Crystal  Space group  System  experiment  Theory  Remark  Result
rhombohedral CuNi₄Pd₃  R3̄m  -  -  EAM (force field)  -  K0 140 GPa
orthorhombic PdPt₃V₂  Pmm2  -  -  r²SCAN+rVV10  -  average DOS within approximately ±0.4 eV of the Fermi level 0.697 states/eV per atom
orthorhombic ordered Mg₀.₅Zn₁.₅YSi₂  Fmmm  -  -  hybrid DFT (HSE06)  -  ΔEf -0.37 eV per atom
LaYGa2In2  P-3m1  -  -  DFT-PBEsol  -  average DOS within approximately ±0.2 eV of the Fermi level 0.497 states/eV per atom; polycrystalline shear modulus in the Voigt-Reuss-Hill approximation 32.72 GPa; VRH-averaged elastic modulus E 82.84 GPa; elastic stiffness constant C11 133.3 GPa; elastic stiffness constant C12 38.07 GPa; elastic stiffness constant C13 55.56 GPa
tetragonal AgGa₂Zr  P4/mmm  at 3 GPa  -  DFT-PBEsol  -  wavenumber of the lowest-lying optical phonon at the Brillouin zone centre (negative if imaginary) 100.3 cm^-1
rhombohedral ordered In₀.₆₂₅Al₀.₃₇₅P  R3m  -  -  DFT (r2SCAN)  doubtful  electron band mass 0.40 mₑ
trigonal CSi₃  P3̄m1  -  -  PET-OMAD-S (machine-learned potential)  without LO-TO splitting  maximum zone-center phonon frequency (no LO-TO splitting) 734 cm^-1
orthorhombic MoPd₂  Immm  -  -  HISS  -  theoretical band-gap energy 0.00 eV
orthorhombic BiCsLi₄RbSb  Pmm2  -  -  DFT-PBEsol  without LO-TO splitting  maximum zone-center phonon frequency (no LO-TO splitting) 386 cm^-1
cubic ordered Zr₀.₅Ti₀.₅F₃  Fm3̄m  -  -  vdW-DF-C09  not the ground state; doubtful: it includes the strain energy of another functional's geometry  ΔEf -3.53 eV per atom
Pb3Sn3S4Se2  P3m1  +2% uniaxial strain along [0001]  -  DFT-PBEsol  -  V/N 25.6 Å³ per atom
rhombohedral AsAuCa₂  R3m  on the lattice of Ba2AuAs  -  SCAN0  -  theoretical lowest direct band-gap energy E_dir 2.442 eV
LaSn3P4  Pm-3m  -  -  DFT-PBEsol  -  theoretical band-gap energy 0.00 eV
Ca6SiGeO2  Fm-3m  -  Ca6SiGeO2 (alloy, Pnma): band gap 0.84 eV (diffuse reflectance)  SCAN0  -  theoretical band-gap energy 1.18 eV
tetragonal Fe₂RhTa  I4/mmm  on the lattice of CrFe2Rh  -  MACE-MPA-0 (machine-learned potential)  -  wavenumber of the lowest-lying optical phonon at the Brillouin zone centre (negative if imaginary) 136.3 cm^-1
tetragonal AlSnY₆  P4/mmm  on the lattice of Sc6AlSn  -  DFT-PBEsol  -  average DOS within approximately ±0.2 eV of the Fermi level 0.940 states/eV per atom
orthorhombic PbTi₅  Cmmm  -  -  RPA@r²SCAN  doubtful: it includes the strain energy of another functional's geometry  ΔEf -0.07 eV per atom
trigonal AlLiSe₂  P3̄m1  -  -  PET-MAD-S 1.6 (machine-learned potential)  -  wavenumber of the lowest-lying optical phonon at the Brillouin zone centre (negative if imaginary) 130.9 cm^-1; average lattice thermal conductivity at 300 K 2.730 W/(m K); κL perpendicular to c at 300 K 3.388 W/(m K); c-axis phonon thermal conductivity κph at T = 300 K 1.415 W/(m K); directionally averaged lattice thermal conductivity at 300 K without isotope scattering 2.766 W/(m K)
BaAuGa3  I4mm  -  -  r²SCAN+SOC  -  V/N 22.5 Å³ per atom
rhombohedral F₆GaLu  R3̄  -  -  r²SCAN+D3(BJ)-ATM  -  low-frequency dielectric constant 6.5
Ga4Al2P3As3  P-4m2  +3% uniaxial strain along [100]  -  DFT-PBEsol  doubtful  low-frequency dielectric constant 13.3
monoclinic CdSe₇Y₄  Cm  -  -  DFT-PBEsol  -  ρ 5.710 g/cc; ⟨dNN⟩ 2.789 Å; lattice parameter a 13.06 Å; b-axis lattice constant 3.941 Å; unit-cell edge length c 11.98 Å; conventional-cell β 105.5 degrees
monoclinic PSrZn  C2/m  -  -  hybrid DFT (HSE06)  -  ρ 4.269 g/cc; ⟨dNN⟩ 2.691 Å; lattice parameter a 10.29 Å; b-axis lattice constant 4.250 Å; unit-cell edge length c 6.651 Å; conventional-cell β 100.3 degrees
Na5PS  P4/mmm  -  -  SevenNet-l3i5 (machine-learned potential)  -  K0 27 GPa
rhombohedral ordered Ba₀.₂₅Ca₀.₇₅Pb₂  R32  -  -  DFT (LDA)  without LO-TO splitting  maximum zone-center phonon frequency (no LO-TO splitting) 159 cm^-1
rhombohedral C₂LiLuO₆  R3̄  +2.4% uniaxial strain along [0001], other dimensions held  -  DFT (r2SCAN)  -  energy relative to the unstrained structure 1.694 meV/atom; longitudinal stress in uniaxial tension (+) or compression (−) 2.122 GPa
orthorhombic ordered Cd₀.₅Zn₀.₅Te  Pmm2  +2% biaxial strain in the (001) plane  -  GW (G0W0 from r²SCAN)  -  theoretical lowest direct band-gap energy E_dir 1.801 eV
tetragonal Ag₄Sn  I4/m  -  -  DFT-PBEsol  -  K0 105 GPa
monoclinic AgCl₃Pb  Pm  -  -  DFT (r2SCAN)  -  V/N 32.6 Å³ per atom
tI16-B₂CO  -  -  -  SevenNet-l3i5 (machine-learned potential)  -  ΔEf -0.86 eV per atom
tetragonal CaCoRuSi₂  I4̄m2  -  -  DFT (r2SCAN)  -  V/N 15.9 Å³ per atom
stannite Cu₂GeTe₄Zn  -  +1.5% uniaxial strain along [100]  -  WC  -  V/N 27.0 Å³ per atom